{"formula": "α-Ti3C2Si", "case": "-3% biaxial strain in the (0001) plane", "measured": "unstrained Ti3C2Si (P63/mmc): volume = 11.96 Å³/atom (diffraction)", "xc": "CHGNet 0.3.0 (machine-learned potential)", "average volume per atom [Å3/atom]": 11.7}
{"formula": "trigonal PbIrPAs", "sg": "P3m1", "case": "+2% biaxial strain in the (0001) plane", "xc": "PBEsol", "average volume per atom [Å3/atom]": 24.3}
{"formula": "ScGaN2", "sg": "P2/m", "xc": "PET-OMAD-S (machine-learned potential)", "average volume per atom [Å3/atom]": 10.3}
{"formula": "trigonal AlBAs2", "sg": "P-3m1", "xc": "LDA", "average volume per atom [Å3/atom]": 17.0}